Calculated properties

crystal; space group; system; functional; result; observed
SrCuSF; P4/nmm, no. 129; -; HSE06; calculated least direct gap 2.92 eV; band gap 3.1 eV
half-Heusler TiNiSn; -; carriers: holes; HSE06; "hole mass in HSE06, in the lightest direction 1.27 mₑ; hole mass in HSE06, in the heaviest direction 1.27 mₑ; assured density-of-states mass of the holes in HSE06 3.86 mₑ; complexity factor of the holes in HSE06 5.3; assured complexity factor of the holes in HSE06 5.3; least vertical distance from the holes' band to the next, near its edge, in HSE06 0.00 eV"; -
Sr2CuTeO6; I4/m, no. 87; start: r²SCAN; G0W0 from r²SCAN; "band gap by G0W0 from r2SCAN 2.39 eV; least direct gap within one spin by G0W0 from r2SCAN 2.65 eV; splitting of the conduction edge between the spins by G0W0 from r2SCAN 0.00 eV; splitting of the valence edge between the spins by G0W0 from r2SCAN 0.00 eV"; -
Lu2Ir3Si5; Ibam, no. 72; -; r2SCAN; phonon-limited resistivity at 300 K 95.6 μΩ cm; -
Li3AgS2; Ibam, no. 72; -; HSE06; calculated band gap 3.19 eV; -
ScB3O6; Ibam; -; HSE06; formation energy -2.76 eV/atom; -
YCoGe; Pnma, no. 62; -; r2SCAN; net magnetic moment 0.00 μB/atom; -
Cu6Zn2Ge; Cmcm; (310) surface; r2SCAN; surface energy 1.19 J/m2; -